First-principles data

| compound | symmetry | system | lab value | theory | remark | result |
|---|---|---|---|---|---|---|
| AuK4RbAs2 | R-3m | - | - | DFT (r2SCAN) | without LO-TO splitting | highest zone-center phonon 192 cm⁻¹ |
| B-V2O5 | C2/c | [001], [010] shear strain component = +4.5% | unstrained V2O5 (Pmmn): smallest direct gap 2.3 eV (powder, diffuse reflectance) | GW (G0W0 from HSE06) | - | theoretical smallest direct gap 3.040 eV |
| ordered PbS0.6Te0.4 | C2/m | - | - | SevenNet-l3i5 (machine-learned potential) | without LO-TO splitting | highest zone-center phonon 181 cm⁻¹ |
| CuCdScS3 | Cm | - | - | mBJ | doubtful | electron effective mass 1.89 electron masses |
| Ga2In2P2SbAs | P2 | - | - | vdW-DF3-opt2 | - | formation energy -0.17 eV per atom |
| MgSb4O8 | P-1 | - | - | SCAN0 | - | theoretical smallest direct gap 3.813 eV |
| GaAuHf | P-6m2 | - | - | hybrid DFT (HSE06) | doubtful: it relaxed to a cell whose proportions differ from the given one's by over 8% | formation energy -0.58 eV per atom |
| SnCu2Sr | R-3m | - | - | hybrid DFT (HSE06) | - | theoretical band gap 0.00 eV |
| GaCu2Ag | P4/mmm | using the RhCu2Ga cell parameters | - | DFT (LDA) | doubtful: differences from other cells or methods may come from unequal k-meshes, smearings or other settings | lowest optical phonon at the zone centre (negative if imaginary) 114.6 cm⁻¹ |
| ω-Fe | P6/mmm | - | Fe (Im-3m): saturation moment per atom 2.218 μB | revTPSS | - | magnetic moment 2.52 μB per atom |
| RhIrBaO6 | P312 | uniaxially strained by -1% along [0001] | - | hybrid DFT (HSE06) | without LO-TO splitting | highest zone-center phonon 728 cm⁻¹ |
| Al2Ge2O7 | C2/m | - | - | DFT (PBEsol) | - | formation energy -2.25 eV per atom |